Formula, Symmetry, System, Functional, Volume [Å3/atom], lab value
YLiI₄, P-1, -, PET-OMat-S+D3(BJ) (machine-learned potential), 35.8, -
NbRu5CoAl5, I-4m2, at 6 GPa, DFT (r2SCAN), 13.1, -
Mn5Si3-type Y₅Si₃, -, -, DFT (r2SCAN), 24.7, -
HfTi2Cr2N5, R3m, +0.8% biaxial strain in the (0001) plane, DFT (PBEsol), 9.5, -
MoSiGe, P3₂12, +0.75% (11-20) biaxial strain, DFT (r2SCAN), 14.3, -
Rb2CdTiO4, I-4, -, DFT (PBEsol), 18.4, -
Pb₃Rh₄HfLa₂, P-4m2, -, PET-MAD-S 1.6 (machine-learned potential), 22.7, -
C₆H₄BrNO, P2₁, at 3 GPa, r2SCAN+D3(BJ), 9.9, "C6H4BrNO (P21) at ambient pressure: volume = 11.84 Å³/atom (100 K, diffraction)"
ordered Hf₀.₇₅Ti₀.₂₅TaSi, Amm2, -, DFT (PBEsol), 16.5, -
RuBe₄Ge, F-43m, -, SCAN, 9.5, -
InRhFeHf, F-43m, -, DFT (PBEsol), 15.4, -
RhCaCl₆, R-3, -, DFT (PBEsol), 22.9, -